DFT results

Formula; Space group; Case; Theory; Remark; Result; lab value
PtSeTe; C2/m; Ga substituting for Pt (next to 6 Se), 1 in 12; rVV10; -; density of states within about 0.4 eV of the Fermi level 0.329 states/eV per atom; -
Hf3S4Te2; P3m1; Ta substituting for Hf (site 2 of 3), 1 in 12; r2SCAN+D3(BJ); -; "lattice constant a 3.708 Å; lattice constant c 18.65 Å; mean distance from the doped site to its 6 nearest neighbours 2.510 Å; change in volume per atom -1.325 %"; -
InN; F4̄3m; P at the N position, 1 in 16; DFT (r2SCAN); -; substitution energy 0.43 eV; -
ordered Hg₀.₂Mg₀.₄Zn₀.₄Se₀.₂Te₀.₈; Cm; -; DFT (r2SCAN); -; theoretical band gap 0.77 eV; -
Cu2GaAsSe4; I-42m; (100) surface, 11.4 Å film; DFT (r2SCAN); -; "mean distance to the nearest neighbour 2.361 Å; distance between the film's outermost nuclei 11.14 Å; shortest distance between two atoms 2.278 Å"; -
IrIn3; Pnma; -; PET-OMAD-S (machine-learned potential); -; formation energy -0.18 eV per atom; -
GeO2; Pnma; -; DFT (PBEsol); doubtful: it relaxed to a cell whose proportions differ from the given one's by over 8%; volume 12.2 Å³ per atom; GeO2 (P42/mnm): volume 9.26 Å³/atom (diffraction)
Pt₇Ru₅; Cm; Ni at the Pt position (site 1 of 7), 1 in 21; HSE03; -; density of states within about 0.4 eV of the Fermi level 0.813 states/eV per atom; -
CrCaO₃; -; (001) film, about 8 Å thick; DFT (r2SCAN); not the ground state; "density of states within about 0.2 eV of the Fermi level 0.358 states/eV per atom; spin polarisation near the Fermi level 100 %; largest spin moment on one atom 2.414 μB"; -
CoRu₄Ta₂Ti₃; P4mm; neutral Ti-on-Ta antisite defect (site 1 of 2), 40-atom cell, from the pure elements; DFT (PBEsol); -; formation energy -0.92 eV; -
K4InBr5; I4/m; (001) surface, 9.8 Å film; hybrid DFT (HSE06); -; surface energy 0.10 J/m²; -
willemite-II Si₃N₄; I4̄3d; C at the N position, 1 in 16; mBJ; -; theoretical gap between filled and empty levels 2.523 eV; -
RuVNb₄; P4/mmm; (110) face, 11.2 Å film; BLYP; doubtful; density of states within about 0.2 eV of the Fermi level 1.083 states/eV per atom; -
SiGeO4; Cmmm; neutral O vacancy (next to 1 Ge and 2 Si), 24-atom cell; DFT (r2SCAN); -; "mean outward shift of the defect site's first shell of neighbours -0.167 Å; largest shift of a host atom 0.689 Å"; -
Zn₅HgS₆; P3m1; Bi at the S position (site 5 of 6), 1 in 24; MACE-MPA-0 (machine-learned potential); -; substitution energy 2.91 eV; -
Y₈P₄Se₃; C2/m; neutral missing P atom (site 2 of 3), 30-atom cell; DFT (r2SCAN); -; density of states within about 0.4 eV of the Fermi level 0.409 states/eV per atom; -